DFT results

Crystal & Space group & Theory & Remark & Highest optical phonon frequency at Γ [cm⁻¹] & experiment \\
\hline
NbTaLi$_{2}$O$_{6}$ & #148 & SevenNet-l3i5 (machine-learned potential) & without LO-TO splitting & 863 & - \\
SnZnAsSb & #160 & PET-MAD-S 1.6 (machine-learned potential) & without LO-TO splitting & 227 & - \\
Mo3S4Se2 & Cm & PET-OMAD-S+D3(BJ) (machine-learned potential) & without LO-TO splitting & 444 & - \\
NbTiZrN$_{3}$ & #44 & PET-OMAD-S (machine-learned potential) & without LO-TO splitting & 583 & - \\
TiMoSi2 & Pmn21 & PET-MAD-S 1.6 (machine-learned potential) & doubtful: it relaxed to a cell whose proportions differ from the given one's by over 8%; without LO-TO splitting & 464 & - \\
InBP$_{2}$ & #160 & DFT-PBE & without LO-TO splitting & 713 & - \\
ZnGeN2 & R3m & SevenNet-0 (machine-learned potential) & without LO-TO splitting & 741 & ZnGeN2 (Pna21): highest zone-centre phonon = 785.9 cm⁻¹ (single crystal, polarized micro-Raman) \\
In2GaSb2Bi & Imm2 & PET-MAD-S 1.6 (machine-learned potential) & without LO-TO splitting & 192 & - \\
FePd & P-6m2 & MACE-MPA-0 (machine-learned potential) & without LO-TO splitting & 227 & - \\
NaPd$_2$Sc & P4/mmm & PET-OMAD-S (machine-learned potential) & without LO-TO splitting & 245 & - \\
Lu$_{2}$RbCsSe$_{4}$ & #12 & DFT-PBE & without LO-TO splitting & 165 & - \\
NiNbSi & #131 & MACE-MPA-0 (machine-learned potential) & without LO-TO splitting & 245 & - \\